Calculated properties

Formula; Symmetry; System; measured; Functional; Remark; Result
CoAl2; Cmcm; -; -; PET-OMat-S (machine-learned potential); -; bulk modulus B 135 GPa
Cd4SSeTe2; I-42m; -; -; Stillinger-Weber (force field); -; "C44 30.55 GPa; ν (Hill average) 0.276; polycrystalline longitudinal sound velocity 3.813 km s⁻¹; transverse wave speed cT in a polycrystalline solid 2.122 km s⁻¹; elastic Debye temperature θD 226.6 K"
β-PbO2; P42/mnm; -; volume 13.87 Å³/atom (diffraction); LDA; -; volume per atom 13.6 Å³/atom
B2 NiMn; Pm-3m; +1.6% uniaxial strain along [110]; unstrained NiMn (Pm-3m): volume 13.23 Å³/atom (diffraction); PET-OMat-S (machine-learned potential); -; volume per atom 12.4 Å³/atom
Zr2TeSe6; C2/m; -; -; HSE06; -; calculated band gap Eg 1.17 eV
MoRh2; Cmcm; -; -; OFR2; -; volume per atom 14.0 Å³/atom
stannite Cu2ZnSiTe4; I-42m; at 1.5 GPa; -; HSE06; without LO-TO splitting; highest optical phonon frequency at Γ 374 cm⁻¹
KDyTe2; R-3m; -; -; r2SCAN; -; calculated band gap Eg 0.00 eV
MnRh; Pm-3m; -; -; r2SCAN; without LO-TO splitting; highest optical phonon frequency at Γ 233 cm⁻¹
BaPbTe2; R3m; -; -; PET-MAD-S 1.6 (machine-learned potential); without LO-TO splitting; highest optical phonon frequency at Γ 108 cm⁻¹
VIr3; Pm-3m; -; -; r2SCAN; -; "average DOS within approximately ±0.2 eV of the Fermi level 0.484 states/eV per atom; average band velocity magnitude at EF 5.198 10⁵ m/s; direction-averaged ωp 5.582 eV; direction-averaged ρλ 10.77 10⁻¹⁶ Ω m²; energy relative to the P63/mmc phase 18.75 meV atom⁻¹"
ScGeSbTe4; R3m; +1.5% biaxial strain in the (0001) plane; -; TM; -; average DOS within approximately ±0.2 eV of the Fermi level 0.099 states/eV per atom
AgCuCdGeS4; I-4; -; -; PET-MAD-S 1.6+D3(BJ) (machine-learned potential); -; "C44 26.35 GPa; ν (Hill average) 0.377; polycrystalline longitudinal sound velocity 4.378 km s⁻¹; transverse wave speed cT in a polycrystalline solid 1.944 km s⁻¹; elastic Debye temperature θD 237.0 K"
CoNi5; P4/mmm; +1.6% uniaxial strain along [110]; -; r2SCAN; -; mean ε_trans -0.588 %
Ru2CuAl3; Cmmm; -; -; HSE06; without LO-TO splitting; highest optical phonon frequency at Γ 392 cm⁻¹
Zr2Au; C2/m; -; -; PBEsol; -; formation energy -0.45 eV per atom
AuAg4In3; P-6m2; -; -; HSE06; -; formation energy 0.04 eV per atom
SnSi8C; R3m; -; -; PET-OMat-S (machine-learned potential); -; "shear modulus (VRH average) 41.43 GPa; Hill-averaged Young's modulus 106.1 GPa; C11 126.7 GPa; C12 44.56 GPa; C13 53.35 GPa; C33 183.8 GPa"
CsLiTeCl6; P312; at 4 GPa; -; r2SCAN; without LO-TO splitting; highest optical phonon frequency at Γ 338 cm⁻¹
Ag2ZnSiS2Te2; C2; -; -; PBEsol; -; bulk modulus B 56 GPa
Ba3SrI4Br4; Pm; -; -; r2SCAN+D3(BJ); doubtful: it includes the strain energy of another functional's geometry; formation energy -2.56 eV per atom
Pb4STe3; C2/m; -; -; PBEsol; -; calculated band gap Eg 0.55 eV
Na2HgSiS4; I-42m; -1.5% uniaxial strain along [110]; -; HSE06; -; "unit-cell parameter a 5.498 Å; lattice constant c 12.82 Å; calculated density 3.454 g/cm³; average nearest-neighbor distance 2.332 Å; minimum first-shell distance around Na 2.718 Å; maximum first-shell bond length around sodium 2.720 Å"
NiPt5Fe2; I4/mmm; -3.6% biaxial strain in the (001) plane, other dimensions held; -; PBEsol; -; net magnetic moment μ 1.06 μB/atom
Cu2InScO4; P2/m; -; -; PET-OMAD-S (machine-learned potential); -; volume per atom 13.1 Å³/atom
Mg6ZrO8; Fm-3m; -; -; PBEsol; -; "shear modulus (VRH average) 93.03 GPa; Hill-averaged Young's modulus 226.1 GPa; C11 221.7 GPa; C12 87.72 GPa; C44 115.9 GPa"
ZrAl2Ga; P4/mmm; -; -; HSE06; -; calculated band gap Eg 0.00 eV
ScRhNiCd; F-43m; -; -; LDA; -; volume per atom 14.8 Å³/atom
ScInPbI6; P312; -; -; HSE06; without LO-TO splitting; highest optical phonon frequency at Γ 197 cm⁻¹
IrAlS; Pmn21; -; -; r2SCAN; without LO-TO splitting; highest optical phonon frequency at Γ 446 cm⁻¹
ZnZrO3 (zinc zirconate); Pnma; -; -; rigid-ion Morse (force field); without LO-TO splitting; highest optical phonon frequency at Γ 853 cm⁻¹
GeSi3; P3m1; at 2 GPa; -; GLLB-SC; -; calculated band gap Eg 0.68 eV